First-principles data

InAl3Sb4 (P-43m), at 2 GPa; DD-PBE0; computed minimum direct band gap 1.288 eV
Na2GaI3 (Immm); PBEsol; computed minimum direct band gap 2.433 eV
BiGaO3 (R3c); DD-RSH-CAM; computed minimum direct band gap 5.155 eV
Li2HgSnTeSe3 (Cm); r2SCAN+SOC; computed minimum direct band gap 0.918 eV
TaIrSi (F-43m); LDA; computed minimum direct band gap 1.318 eV
Ga2Se2Te (I4_1md, No. 109), biaxially strained by +3% in the (100) plane; HSE06; computed minimum direct band gap 2.332 eV
Y4S2TeSeH4 (C2/m, No. 12); WC; computed minimum direct band gap 1.820 eV
KAuTe2 (P4/mbm), on the lattice of KAuSe2; PBEsol (remark: doubtful: the gap is so narrow that the bands may be crossed or inverted); computed minimum direct band gap 0.660 eV
AgNCO (Cmcm, No. 63), biaxially strained by -0.8% in the (010) plane; HSE06+D3 (remark: doubtful: it relaxed to a cell whose proportions differ from the given one's by over 8%); computed minimum direct band gap 3.770 eV; total energy per atom referenced to zero strain 0.303 meV/atom; mean in-plane normal stress in the tension-positive convention -0.244 GPa
In2Al2SbAs3 (Cm, No. 8); HSE06; computed minimum direct band gap 1.045 eV; reciprocal of the direction-averaged inverse hole effective mass 0.165 m₀
In5AlSb3As3 (P3m1); r2SCANh; computed minimum direct band gap 0.228 eV
CdGa4P4Se (R3m, No. 160), shear strain of +1.8% between the [1-100] and [11-20] directions; r2SCAN; computed minimum direct band gap 1.622 eV
BeMgZn2Te4 (P-42m); PBEsol; computed minimum direct band gap 1.660 eV
CaSbAsO6 (P312, No. 149); PBEsol; computed minimum direct band gap 3.444 eV
MgZn3O4 (I-42m, No. 121), ε_[100] = +0.5%, uniaxial; evGW@r2SCAN; computed minimum direct band gap 4.147 eV [measured: MgZn3O4 (alloy, P63mc): band gap = 3.83 eV (film, optical absorption)]
MgZn4Se2Te3 (I-4m2, No. 119), ε_[001] = -2.4%, uniaxial; HSE06; computed minimum direct band gap 2.153 eV; total energy per atom referenced to zero strain 1.879 meV/atom; uniaxial stress σ (positive in tension) -0.890 GPa
K4H3F (I4/mmm, No. 139); HSE06; computed minimum direct band gap 4.808 eV
NaZn2AlO4 (I-42m, No. 121); r2SCAN; computed minimum direct band gap 2.841 eV
HgZnSe2 (P-4m2, No. 115), under an applied pressure of 1.5 GPa; TASK; computed minimum direct band gap 1.111 eV
Ra3SrTe4 (Cmmm, No. 65); HSE06; computed minimum direct band gap 2.542 eV
AlPbO3 (P-31m, No. 162), ε_[11-20] = +1%, uniaxial; HSE12; computed minimum direct band gap 1.778 eV
Cd3HgZn2Se6 (P3m1, No. 156); LC-ωPBE; computed minimum direct band gap 5.747 eV
Pb5SSe2Te2 (R3m, No. 160); PBE0; computed minimum direct band gap 1.465 eV
Sn2ZrF8 (C2/m), -1.2% biaxial strain in the (001) plane; optB88-vdW; computed minimum direct band gap 3.963 eV
zinc-blende SiGe; MS2; computed minimum direct band gap 2.522 eV
CsMgAgS2 (Cmme, No. 67), biaxially strained by -1.5% in the (010) plane; HISS+SOC; computed minimum direct band gap 3.635 eV; total energy per atom referenced to zero strain 2.009 meV/atom; mean in-plane normal stress in the tension-positive convention -0.788 GPa
CsTlCu2Br3Cl (P1, No. 1), +2.4% biaxial (001) strain at constant perpendicular cell length; DD-RSH-CAM+SOC; computed minimum direct band gap 5.273 eV
TeS2 (C2, No. 5), shear strain of +2.25% between the [001] and [010] directions; M05-2X; computed minimum direct band gap 4.859 eV
In3AlAs4 (P3m1); DD-RSH-CAM; computed minimum direct band gap 0.856 eV
MgCdHgSe3 (P3m1, No. 156); HSE06@PBE; computed minimum direct band gap 1.090 eV
KAg3ZrSe4 (P-43m), -0.8% uniaxial strain along [110]; HISS; computed minimum direct band gap 3.211 eV; total energy per atom referenced to zero strain 0.072 meV/atom; uniaxial stress σ (positive in tension) -0.093 GPa
RaSrPd2O6 (P3m1, No. 156); PBEsol0; computed minimum direct band gap 4.340 eV